DFT results

PdBr2 in C2/c, +1.2% shear strain between [001] and [010] / PBE+D3(BJ) (remark: doubtful) / average high-frequency dielectric constant: 7.062 / zero-frequency electronic refractive index (directional average): 2.658
ZnCd2S2Se in P3m1, uniaxial [11-20] strain of +3.6%, laterally clamped / GGA-PBE (remark: doubtful) / average high-frequency dielectric constant: 6.862 / zero-frequency electronic refractive index (directional average): 2.619
AlBNP in P-6m2 / PBE+D2 (remark: doubtful) / average high-frequency dielectric constant: 11.30
GaBN2 in P3m1 / LDA / average high-frequency dielectric constant: 5.408 / zero-frequency electronic refractive index (directional average): 2.325 / linear birefringence (e-ray index minus o-ray index): 0.091
3C-SiC in F-43m, (001) plane strained biaxially by +4.5% / PBE+D3 / average high-frequency dielectric constant: 7.196 / zero-frequency electronic refractive index (directional average): 2.683 / linear birefringence (e-ray index minus o-ray index): -0.062 [measured: unstrained SiC (3C, F-43m): electronic permittivity 6.52 (index squared extrapolated to zero photon energy, refractive index extrapolation), refractive index 2.64 (at 620 nm, 293 K); unstrained SiC (hexagonal (synthetic moissanite), P63mc): size of the birefringence 0.043 (single crystal, at 589 nm)]
TiSiC2 in P3m1, +2% biaxial strain in (0001), no Poisson relaxation / GGA-PBE (remark: doubtful) / average high-frequency dielectric constant: 13.62
Zn5SSe3Te in Imm2, (001) plane strained biaxially by -1.6% / GGA-PBE (remark: doubtful) / average high-frequency dielectric constant: 7.455 / zero-frequency electronic refractive index (directional average): 2.730
ZnO, sheared by +3.6% between the [0001] and [11-20] axes / GGA-PBE (remark: doubtful) / average high-frequency dielectric constant: 5.768 / zero-frequency electronic refractive index (directional average): 2.402 [measured: unstrained ZnO (wurtzite, P63mc): electronic permittivity 3.75, refractive index 2 (300 K)]
MgZn3O4 in P3m1, +1% biaxial strain in the (0001) plane / GGA-PBEsol (remark: doubtful) / average high-frequency dielectric constant: 4.509
CuLaOS in P4/nmm, (001) plane strained biaxially by +2% / LDA / average high-frequency dielectric constant: 7.720 / zero-frequency electronic refractive index (directional average): 2.778
rhombohedral TiBaO3 in R3m, uniaxially strained by -1% along [0001] / GGA-PBE / average high-frequency dielectric constant: 5.603 / zero-frequency electronic refractive index (directional average): 2.367 / linear birefringence (e-ray index minus o-ray index): -0.143 [measured: unstrained TiBaO3 (P4mm): electronic permittivity 5.8 (from n squared), size of the birefringence 0.07 (single crystal); unstrained TiBaO3 (cubic): refractive index 2.42 (at 633 nm, above Curie temperature)]
wurtzite GaP / GGA-PBEsol (remark: doubtful) / average high-frequency dielectric constant: 10.39 [measured: GaP (F-43m): electronic permittivity 9.11]
YAgF2I2 in R3m / PBE+D3(BJ) (remark: doubtful) / average high-frequency dielectric constant: 4.212 / zero-frequency electronic refractive index (directional average): 2.052
BeZnO2 in P3m1, +1.5% biaxial strain in the (0001) plane, other dimensions held / GGA-PBEsol / average high-frequency dielectric constant: 3.918 / zero-frequency electronic refractive index (directional average): 1.979 / linear birefringence (e-ray index minus o-ray index): 0.045
wurtzite SnC / GGA-PBE (remark: doubtful) / average high-frequency dielectric constant: 10.31
Al3ScN4 in P3m1, under 16 GPa / LDA / average high-frequency dielectric constant: 5.257 / zero-frequency electronic refractive index (directional average): 2.293 / linear birefringence (e-ray index minus o-ray index): -0.014